C$_{10}$H$_8$N$_2$ (No. 14) | r2SCAN+rVV10+SOC | cell volume per atom: 10.1 A^3/atom; vs measured: volume 10.67 Å³/atom (100 K, diffraction)
C$_6$H$_{14}$F$_2$N$_2$O$_{10}$Sn$_2$ (No. 2), at 3 GPa | rVV10 | cell volume per atom: 8.8 A^3/atom; vs measured: C6H14F2N2O10Sn2 (P-1) at ambient pressure: volume 9.83 Å³/atom (diffraction)
C12H10Cl2HgN2O4 (P-1), at 1 GPa | r2SCAN+D3(BJ) | longest N–neighbour distance in the first coordination sphere: 1.336 Å | (V − V$_0$)/V$_0$: -5.568 %
CaCuAuSn2 (P1) | PBEsol | average DOS within approximately ±0.4 eV of the Fermi level: 0.381 states/eV per atom | energy difference ΔE with respect to the P2/c ordered configuration: 2.298 meV/atom
Mg$_3$LuTe$_4$ (No. 65) | OFR2 | average DOS within approximately ±0.2 eV of the Fermi level: 0.362 states/eV per atom
Cr$_5$Al (No. 12) | PBEsol (remark: without LO-TO splitting) | highest phonon wavenumber at q = 0 (without LO–TO splitting): 414 cm^-1
Li$_2$InBS$_4$ (No. 39) | PET-MAD-S 1.6 (machine-learned potential) | polycrystalline shear modulus in the Voigt-Reuss-Hill approximation: 24.89 GPa | aggregate Young's modulus Y (VRH): 63.38 GPa | max. Γ phonon freq. (computed cell): 702.5 cm^-1 | energy difference ΔE with respect to the I-4 ordered configuration: 32.98 meV/atom | Voigt-Reuss-Hill Poisson ratio ν$_{VRH}$: 0.273 | longitudinal wave speed c$_L$ in a polycrystal: 5.226 km s⁻¹
Sr$_2$NiF$_6$ (No. 64) | PBEsol | largest on-site spin moment: 1.681 μB
Sc$_2$V$_3$Fe (No. 194), on the lattice of Sc2Mn3Fe | SevenNet-l3i5 (machine-learned potential) | polycrystalline shear modulus in the Voigt-Reuss-Hill approximation: 8.96 GPa | aggregate Young's modulus Y (VRH): 26.43 GPa | second-order elastic constant C$_{11}$: 184.4 GPa | second-order elastic constant C$_{12}$: 169.1 GPa | second-order elastic constant C$_{13}$: 163.3 GPa | second-order elastic constant C$_{33}$: 190.5 GPa
C$_5$FeSe$_5$ (No. 15), +1% biaxial strain in the (100) plane | DD-RSH-CAM | calculated VBM–CBM gap: 2.68 eV
MgNb$_2$S$_4$ (No. 58) | PET-OMat-S (machine-learned potential) | ΔH$_f$: -1.25 eV/atom
Fe$_3$PtPdNi$_7$ (No. 47) | PBEsol | ΔH$_f$: -0.06 eV/atom